When Ge3Si3N8 in R-3m (+0.5% biaxial strain in the (0001) plane) is calculated with PBE+D3(BJ), the calculated band-gap energy is 2.55 eV.
When In2Sc3N5 in R-3m (+1.5% isotropic strain within the (0001) plane) is calculated with r²SCAN, the volume is 12.1 A^3/atom.
When Al3Sc2YN6 in C2/m is calculated with LDA (remark: doubtful: it includes the strain energy of another functional's geometry), the heat of formation is -1.74 eV/atom.
When ZnMgO2 in P3m1 (+3% isotropic strain within the (0001) plane) is calculated with rSCAN, the volume is 12.0 A^3/atom.
We ran PET-OMat-S (machine-learned potential) on GaSr2AsN4 in P4mm and found that its elastic stiffness coefficient c44 is 48.79 GPa.
When NiPtRu2Si8 in R3m is calculated with SevenNet-l3i5 (machine-learned potential), the elastic stiffness coefficient c44 is 36.10 GPa, the ν_VRH is 0.443, the aggregate compressional wave velocity V_P is 5.350 km/s, the transverse sound velocity v_t of the polycrystalline aggregate is 1.707 km/s and the Debye temperature derived from elastic moduli is 235.7 K.
We ran PET-OMat-S (machine-learned potential) on PtTi2TaSi4 in Pmmm and found that its lowest optical phonon frequency at Γ (imaginary shown as negative) is -120.7 cm^-1.
We ran PBE on AgY6Zn in P-6m2 and found that its density of states within about 0.2 eV of the Fermi energy is 1.240 states/eV per atom.
We ran MACE-MPA-0 (machine-learned potential) on TaBiPb2O6 in Amm2 and found that its heat of formation is -1.86 eV/atom.
We ran r²SCAN on Pb4SSeTe2 in Pmm2 (-0.8% isotropic strain within the (010) plane) and found that its a is 4.404 Å, its b-axis length is 6.369 Å, its c is 8.845 Å, its ρ is 7.999 g/cc, its mean nearest-neighbour distance is 3.058 Å and its shortest Se nearest-neighbour distance is 3.031 Å.
We ran r2SCAN+rVV10 on WSTe in P-3m1 and found that its calculated band-gap energy is 0.30 eV.
We ran PBE on Ge2SiC in R3m and found that its volume is 16.3 A^3/atom.
When MoZrNb2O8 in Pmm2 is calculated with revTPSS, the maximum local spin moment is 1.733 μB.
Measurements on NbScPb2O6 (alloy, Pm-3m) find a band gap of 3.2 eV (optical absorption edge). We ran LDA on NbScPb2O6 in P4/mmm and found that its calculated minimum vertical band gap is 1.228 eV.
We ran LDA on TiWO5 in Amm2 (-1.6% uniaxial strain along [010]) and found that its largest W–ligand distance in the first coordination shell is 2.013 Å and its average transverse strain is 0.506 %.
We ran PBE on AlGa2Sb3 in P3m1 and found that its calculated band-gap energy is 0.28 eV.